HSE06@PBE gives the (100) surface of Sr4As2O (space group I4/mmm) (9.6 Å film) an E_vac − E_VBM of 3.0 eV.
PBE gives the (001) surface of fcc Fe (space group Fm-3m) (7.0 Å film) (remark: not the ground state) a magnetic moment per atom of 2.6 μB per atom.
In the lab, undoped GeO2 (rutile, P42/mnm) shows a band gap of 4.68 eV (10 K, optical absorption). HSE06@PBE predicts that a neutral O vacancy in rutile GeO2 (space group P42/mnm) (48-atom cell) has a computed largest gap near EF of 2.539 eV and a computed HOMO-LUMO gap of 2.539 eV.
vdW-DF-cx predicts that the (010) surface of GeSiO4 (space group P21/c) (8.6 Å film) has a computed minimum direct band gap of 3.060 eV.
PBE predicts that a neutral missing magnesium atom (VMg) (6-fold site) in Mg2SiGeO6 (space group Cm) (relative to the pure elements, supercell of 30 atoms) has a defect formation energy of 8.0 eV.
r2SCAN predicts that a 2D sheet of IrO2 has a computed HOMO-LUMO gap of 0.000 eV.
As measured, GeBi2Te4 (R-3m) has a band gap of 0.23 eV. rVV10 gives GeBi2Te4 (space group R-3m) a computed minimum direct band gap of 0.500 eV.
PBEsol predicts that a (11-20)-oriented Pb2PF surface (space group R-3m) (8.3 Å thick film) has a computed band gap of 0.4 eV.
HSE06 gives MgScGaO4 (space group R3m) a computed minimum direct band gap of 4.993 eV.
As measured, Si0.5Ge0.5 (alloy, amorphous) has an optical gap of 1.43 eV (film, hydrogenated a-Si,Ge:H, about 50 at.% Ge, magnetron sputtered, Tauc plot). PBEsol predicts that SiGe (space group Ama2) has a computed band gap of 0.4 eV.
HSE06 predicts that B replacing Zn (site 3 of 3) in CoZn₃O₄ (space group Pm) (1 out of 12) has a total spin magnetic moment of the cell of 0.000 μB and a max. atomic spin moment ms of 2.463 μB.
PBE+rVV10L gives a 2D sheet of HgSiCSe (space group R3m) (4 layers thick) an electronic density of states near the Fermi level (within about 0.2 eV) of 0.352 states/eV per atom.
PBE predicts that Ta2NbWCo12 (space group I4/mmm) (remark: doubtful: it includes the strain energy of another functional's geometry) has an E_f of -0.2 eV per atom.
r2SCAN gives Li2In5Ag (space group I4/mmm) a volume per atom of 21 Å^3/atom.
PBE predicts that S substituting for Cl in Na2HCl (space group C2/m) (under +0.5% of biaxial strain in the (10-10) plane ({211} on the underlying cubic axes), 1 in 9) has an a-axis lattice constant of 6.556 Å, a unit-cell parameter b of 3.794 Å, a c lattice constant of 6.555 Å, a ⟨d⟩ from the doped site to its 6 NNs of 2.818 Å and a volumetric strain based on volume per atom of 0.703 %.
Experimentally, SrF2 (Fm-3m) has a = 5.795 Å (298 K, X-ray diffractometry) and a density of 4.24 g/cm³ (293 K). r2SCAN predicts that cubic SrF2 (space group Fm-3m) has an a-axis lattice constant of 5.797 Å, a calculated density of 4.283 g/cm^3, an average nearest-neighbor distance of 2.510 Å and a mean interatomic distance between fluorine and its 4 nearest neighbouring atoms of 2.510 Å.
PBE predicts that CoAgSiGe (space group Pmc2_1) has a computed band gap of 0.0 eV.
PBEsol gives a neutral vacancy (VSi) (site 2 of 3) in open-framework Si (Si24) (space group Cmcm) (supercell of 60 atoms) (remark: doubtful) a total spin magnetic moment of the cell of 0.348 μB and a max. atomic spin moment ms of 0.043 μB.
PET-OMAD-S (machine-learned potential) gives a mercury substitutional on thallium (HgTl) in ScTlS2 (space group P6_3/mmc) (substituted fraction x = 1/8) a substitutional energy of 1.0 eV.
optB88-vdW gives a (100)-oriented Ti2CN surface (space group Pmmn) (9.0 Å thick film) an electronic density of states near the Fermi level (within about 0.2 eV) of 0.433 states/eV per atom.
BLYP predicts that a (110)-oriented Li surface (space group Im-3m) (12.1 Å thick film) has a γ_surf of 0.3 J/m².
PBEsol predicts that a (100)-oriented MnP-type NiGe surface (10.8 Å thick film) has an electronic density of states near the Fermi level (within about 0.2 eV) of 0.465 states/eV per atom.
PBEsol gives NbAs2 (space group C2/m) a minimum nearest-neighbour distance of 2.453 Å.
r2SCAN gives a slab cut parallel to the (110) plane of TiO2 (thickness ≈ 10 Å) an electron affinity of 6.0 eV.